formula & space group & system & measured & theory & calculated direct band gap [eV] \\
\hline
magnesium zinc oxide (Mg3ZnO4) & R-3m & - & - & r2SCAN+D4 & 4.201 \\
lutetium yttrium aluminum oxide (LuYAl2O6) & Imm2 & - & - & B3LYP+D3(BJ)-ATM & 6.575 \\
Tl2Al2SO3 & R-3m & on the lattice of Cs2Al2SO3 & - & PBE0@PBE & 3.616 \\
InGaSSe & - & ultrathin sheet & - & BLYP & 1.259 \\
strontium titanium tin oxide (Sr2TiSnO6) & I4/m & P = 2.5 GPa & - & HSE06 & 4.860 \\
Cd2SeTe & Cm & -1% (001) biaxial strain & - & HSE06@PBE & 1.100 \\
lanthanum lutetium scandium oxide (La4LuSc3O12) & P-1 & sheared by +4.5% between the [010] and [100] axes & - & GGA-PBE & 3.793 \\
Ge5HfN8 & Pm & - & - & PBE0@PBE & 3.557 \\
alpha-quartz SiO2 & P3221 & - & SiO2 (P42/mnm): optical gap = 8.75 eV (single crystal, 290 K, optical absorption threshold) & r²SCAN & 6.527 \\
lead aluminum oxide (PbAl2O4) & Ama2 & - & - & MS2 & 4.037 \\
In6P5As & C222 & +3% (001) biaxial strain & - & PBE+D3(BJ) & 0.148 \\
calcium tin cadmium oxide (CaSn2CdO4) & Pm & - & - & GGA-PBE & 1.484 \\